CaLaAlHfO6 (Pc) by r2SCAN meta-GGA -> computed band gap 5.1 eV
Hg13In4As12Se36 (C2) by r2SCAN+rVV10 -> computed band gap 1.8 eV
Cs3K3Ba4Ta2O12 (Cm) by r2SCAN+rVV10 -> computed band gap 3.0 eV
trigonal Sr10(O2)(PO4)6 (P-3, trigonal) by HSE06 hybrid DFT -> computed band gap 4.6 eV
Li8Ag32IF39 (P4) by HSE06 hybrid DFT -> computed band gap 1.6 eV
orthorhombic Sr2PtO4 (Pbca, orthorhombic) by HSE06 hybrid DFT -> computed band gap 2.0 eV
LiIn4Al3As6Te2 (P-4) by HSE06 hybrid DFT -> computed band gap 1.5 eV
orthorhombic indium monosulfide (Pnnm, orthorhombic) by HSE06 hybrid DFT -> computed band gap 2.2 eV [expt.: band gap = 1.9 eV (single crystal, 300 K, optical measurements)]
orthorhombic Ag2SO4 (Fddd) by HSE06 hybrid DFT -> computed band gap 3.0 eV [expt.: optical gap = 3.86 eV (at room temperature, by diffuse reflectance, on a polycrystalline sample)]
monoclinic CuCdZnTe3 (C2/m, monoclinic) by r2SCAN+rVV10 -> computed band gap 0.0 eV
rhombohedral NaNdS2 (R-3m, rhombohedral) by HSE06 hybrid DFT (remark: 4f levels left out) -> computed band gap 3.1 eV
Nowotny–Juza LiMgAs by DD-r2SCANH with spin-orbit coupling -> computed band gap 2.3 eV
Cs4MgS3 (P21) by HSE06 hybrid DFT -> computed band gap 3.4 eV
Hf3GeNbO6(AsO4)3 (Cm) by r2SCAN meta-GGA -> computed band gap 3.5 eV
monoclinic Sn2Nb2O7 (C2/c, monoclinic) by HSE06 hybrid DFT -> computed band gap 1.8 eV [expt.: Sn2Nb2O7 (pyrochlore, cubic, Fd-3m): band gap = 2.22 eV (powder, UV-vis diffuse reflectance)]
monoclinic Rb9NaCu2O6 (C2/m, monoclinic) by r2SCAN+rVV10 -> computed band gap 1.4 eV